formula; symmetry; system; expt.; functional; remark; result
AuC₂N₂Rb; R-3; -0.8% equibiaxial strain in (0001); -; HSE06@PBE; -; theoretical energy gap 4.19 eV
C₅MoNb₂Zr₂; R-3m; -; -; PBEsol; -; D(E) averaged from about 0.2 eV below to about 0.2 eV above EF 0.329 states/eV per atom
As₂Co₂FeO₉; I4cm; -; -; r2SCAN; -; magnetization M 0.14 μB/atom
wurtzite cadmium(II) oxide; P6₃mc; -; CdO (Fm-3m): volume = 12.94 Å³/atom (diffraction); r2SCAN; -; average volume per atom 16.5 Å^3/atom
As₂Ga₃Sb; P3m1; -; -; PBE0; -; theoretical energy gap 0.73 eV
TiSiC2; P3m1; -; -; PBE0; -; theoretical energy gap 2.34 eV
CsKMgS₂; P-4m2; -; -; r2SCAN; -; "C11 32.15 GPa; C12 38.89 GPa; C13 19.03 GPa; C33 54.26 GPa; C44 7.86 GPa"
N₅Ta₄W; P-6m2; uniaxial strain ε = -2% along [0001]; -; r2SCAN; -; average volume per atom 10.6 Å^3/atom
La₅O₉Y; Cm; -3.6% equibiaxial strain in (010); -; HSE06@PBE; -; theoretical min. direct gap 5.718 eV
hafnium disulphide (HfS₂); -; 2D slab, biaxial in-plane strain ε = -1.5%; -; PBEsol; without LO-TO splitting; highest Γ-point phonon frequency 338 1/cm
GePbSnTe₄; -; 2D slab, biaxial in-plane strain ε = +0.8%; -; PBE; -; theoretical energy gap 0.00 eV
AuSbSn₈; C222; -; -; PBE; -; average volume per atom 28.3 Å^3/atom